Computed values

With PBEsol, we obtain for rhombohedral Sc2Pt8GaSb in R3m (6 GPa) a relative volume change of -3.389 %.

Calculations on tetragonal LaAlSi in I4_1md (under biaxial strain of +1% in the (001) plane) with r²SCAN yield an E_strain of 2.138 meV atom⁻¹ and a mean biaxial stress (tension positive) of 1.504 GPa.

With PBE+rVV10L, we obtain for Cu3Au-type NiPt3 a magnetic moment of 0.00 μB/atom.

As measured, BaTiO3 (P4mm) has a volume of 12.81 Å³/atom (298 K, diffraction). Calculations on tetragonal BaTiO3 in P4mm with PBE yield a volume of 13.4 Å^3/atom.

With revTPSS, we obtain for hexagonal LiIr in P-6m2 (sheared by +2.25% between the [0001] and [11-20] axes) (remark: doubtful) an average Fermi velocity of 4.850 10⁵ m/s.

With PBE, we obtain for trigonal MgCd2Sn3O6 in P3m1 a density of 5.486 g cm⁻³, an average nearest-neighbor distance ⟨dNN⟩ of 2.202 Å, an a of 3.580 Å, a lattice parameter c of 19.12 Å and a ⟨d⟩ from the Sn site to its 4 NNs of 2.359 Å.

With PBE, we obtain for monoclinic Y3Sc4N7 in C2/m (under biaxial strain of -2.4% in the (001) plane) a volume of 12.5 Å^3/atom.

In the lab, Y (P63/mmc) shows a volume of 33.18 Å³/atom (diffraction). With TPSS, we obtain for hcp Y in P63/mmc a volume of 32.4 Å^3/atom.

In experiments on unstrained GaAs (F-43m), the volume is 22.59 Å³/atom (diffraction). Calculations on GaAs (uniaxially strained by +3% along [110]) with LDA yield a volume of 22.9 Å^3/atom.

With MACE-MPA-0 (machine-learned potential), we obtain for orthorhombic ZrNbC2 in Pmmn (remark: without LO-TO splitting) a highest-frequency Γ mode without LO–TO splitting of 639 cm⁻¹.

With HSE06@PBE, we obtain for SbGa4PAs4 in Cm a calculated band-gap energy of 0.61 eV.

With r²SCAN, we obtain for monoclinic CaGa2C2 in P2/m an electronic DOS in a window of about ±0.2 eV centered on the Fermi energy of 0.298 states/eV per atom.